| Crystal | Space group | System | Theory | Remark | Result | measured |
|---|---|---|---|---|---|---|
| Nb₃WO₈ | C2/m, no. 12 | - | SevenNet-0 (machine-learned potential) | doubtful: it relaxed to a cell whose proportions differ from the given one's by over 8%; without LO-TO splitting | ω_max(Γ) 494 cm⁻¹ | - |
| SnGe₇SSe₇ | Pm, no. 6 | +1.5% uniaxial strain parallel to [001] | optB88-vdW | - | reciprocal of the direction-averaged inverse hole effective mass 0.412 m₀ | - |
| wurtzite GaN | - | biaxially strained by +2.4% in the (0001) plane | DFT-PBE | - | V/N 12.2 A^3/atom | unstrained GaN (P63mc): volume 11.52 Å³/atom (diffraction) |
| fcc Pt | - | - | DFT (r2SCAN) | - | D(E) averaged from about 0.2 eV below to about 0.2 eV above EF 1.726 states/eV per atom; mean magnitude of the group velocity on the Fermi surface 4.337 10⁵ m/s; shear modulus (VRH average) 53.71 GPa; Hill Young's modulus EH 151.3 GPa; second-order elastic constant C11 332.1 GPa; second-order elastic constant C12 246.1 GPa | shear modulus 62.2 GPa, Young's modulus 168 GPa (isotropic), C11 347 GPa (cubic, single crystal, 298 K), C12 250.7 GPa (fcc, 298 K) |
| Sr₂NbTiO₆ | P4/mmm, no. 123 | - | TPSS | doubtful: it includes the strain energy of another functional's geometry | formation enthalpy -3.08 eV per atom | - |
| Sn₂Si₅ | Imma, no. 74 | in the Ge₂Si₅ lattice | DFT-PBE | - | avg. NN distance rNN 2.343 angstrom; average distance from the Sn site to its 4 nearest neighbors 2.646 angstrom | - |
| SrNi₃VO₈ | R3̄m, no. 166 | - | DFT (r2SCAN) | - | net magnetization 0.23 μ_B/atom | - |
| CdZnSeTe | Pmm2, no. 25 | biaxially strained by -0.8% in the (100) plane | Stillinger-Weber (force field) | - | V/N 27.8 A^3/atom | - |
| RbFe₂O₆ | Fd3̄m, no. 227 | - | PET-OMat-S (machine-learned potential) | - | V/N 13.5 A^3/atom | - |
| YAlN₂ | P4/mmm, no. 123 | in the YScN₂ lattice | LAK | - | computed lowest direct bandgap 0.248 eV | - |
| HfTi₂Nb₂N₅ | R3m, no. 160 | - | SevenNet-0 (machine-learned potential) | - | min. optical phonon freq. at Γ (imag. as negative) 80.91 cm⁻¹ | - |
| PbZnSSe | Pmm2, no. 25 | - | rSCAN | - | computed E_gap 0.29 eV | - |